compound  space group  case  experimental value  theory  theoretical minimum direct band gap [eV]
InAlO3  P63/mmc  -  -  PBE+D3  2.651
HfSiC2  P63mc  -  -  HSE06@PBE  1.845
InGaAlAs₃  Imm2  -  -  LDA  0.321
CdZnSe2  P3m1  (11-20) surface, 6.2 Å film  bulk CdZnSe2 (alloy, F-43m): band gap = 2.1 eV (experimental value quoted from Adachi's 2009 compilation)  LDA  1.932
Si₂N₂O(110) surface  Cmc2₁  18.8 Å film  -  PBE0  6.203
Ga₄AlP₄As  R3m  -  -  WC  1.376
BiSbSTe₂  R3m  ultrathin sheet, 1 layer  -  HSE06@PBE  1.538
cubic SrF₂  Fm-3m  -  -  r2SCAN  7.672
1T-HfSe2  P-3m1  sheet, 3 layers  bulk HfSe2 (1T, P-3m1): smallest direct gap = 2.02 eV (reflectivity)  PBE+D3(BJ)  1.387
Cu₂CdTiS₄(100) surface  I-42m  5.4 Å film  -  PBE  1.535
AlN(10-10) surface  -  10.8 Å film  bulk AlN (adamantine, P63mc): band gap = 6.2 eV (300 K)  r2SCAN  3.271
Hg₃Zn₂SeTe₄(010) surface  Cm  6.7 Å film  -  r2SCAN  1.283
Pb2P2S7  C2  -  -  HSE06@PBE  2.756
SnPtSe₄  C2/m  ultrathin sheet, 2 layers  -  PBE  0.760
rucklidgeite (PbBi2Te4)  R-3m  sheet, 2 layers  -  HSE06  0.954
Pb3SSeTe  P3m1  (11-20) surface, 4.3 Å film  -  PBEsol  1.582